Simulation summary

Task: estimate the HSE result for LaAgOSe (P4/nmm) (-2% uniaxial strain along [001]).
Answer: computed lowest direct band-gap energy E_dir 2.172 eV, total energy per atom referenced to zero strain 1.597 meV/atom and σ_uniaxial (tensile > 0) -1.257 GPa

Task: estimate the HSE result for Cu2SiS3 (Cmc21) (+2% uniaxial strain along [100], other dimensions held).
Answer: computed lowest direct band-gap energy E_dir 2.780 eV, total energy per atom referenced to zero strain 2.688 meV/atom and σ_uniaxial (tensile > 0) 2.370 GPa
Measurements on unstrained Cu2SiS3 (Cc) find a band gap of 2.56 eV (powder).